Crystal; Symmetry; Case; Theory; Remark; Result; expt.
Zn2HgTe3; P1; +2.4% uniaxial strain along [001]; r2SCAN; -; "lattice constant a 4.347 Å; lattice constant b 7.649 Å; lattice constant c 11.05 Å; density 7.063 g/cm³; mean distance to the nearest neighbour 2.692 Å; shortest distance from Hg to its first shell of neighbours 2.770 Å"; -
monoclinic SiH2Br2; C2/c; at 4 GPa; HISS; -; computed smallest direct gap 6.484 eV; -
orthorhombic GaIr; Pnma; -; SCAN; -; density of states within about 0.2 eV of the Fermi level 0.488 states/eV per atom; -
tetragonal NbFeLaBaO6; I-4; -; HSE06; -; net moment 0.40 μB/atom; -
SrAgPb; P-62m; -; PET-MAD-S 1.6 (machine-learned potential); doubtful: it relaxed to a cell whose proportions differ from the given one's by over 8%; energy of formation -0.43 eV/atom; -
FeSi2; Fm-3m; +1% biaxial strain in the (111) plane; MACE-MPA-0 (machine-learned potential); -; volume 13.2 Å³/atom; unstrained FeSi2 (P4/mmm): volume = 12.88 Å³/atom (diffraction)
monoclinic TiTlSe2; C2/c; -; r2SCAN; doubtful; hole mass (harmonic mean over directions) 4.158 m_e; -
monoclinic VTl3F7; Cm; -; PBE+U; -; net moment 0.09 μB/atom; -
PtCu5Al4; P3m1; -3.6% biaxial strain in the (0001) plane; HSE06; -; "energy relative to the unstrained cell 30.49 meV/atom; mean in-plane stress, positive in tension -10.56 GPa"; -
monoclinic C26H20N2O4S4; C2/c; -; rVV10; -; energy of formation -0.20 eV/atom; -
ZrPtS4; P2/m; +1% uniaxial strain along [001]; r2SCAN+D3(BJ); -; volume 20.7 Å³/atom; -
monoclinic Hg3STe2; C2; ordered C2 structure with 48% unlike-atom pairs; PBEsol; -; volume 28.1 Å³/atom; -
monoclinic PdGeS3; C2/m; -; rev-vdW-DF2; -; median energy of the optical transitions 3.827 eV; -
tetragonal MoVF6; P4/mmm; ordered P4/mmm structure with 67% unlike-atom pairs; CHGNet 0.3.0 (machine-learned potential); -; energy relative to the Fm-3m order 6.483 meV/atom; -
monoclinic Ge2H2Cl4; P2_1/c; -; HSE06+D3; doubtful; hole mass (harmonic mean over directions) 8.836 m_e; -
Zr3Co2Cu; P4/mmm; +0.5% biaxial strain in the (001) plane; PBEsol; -; "density of states within about 0.2 eV of the Fermi level 0.929 states/eV per atom; energy relative to the unstrained cell 0.194 meV/atom; mean in-plane stress, positive in tension 0.943 GPa"; -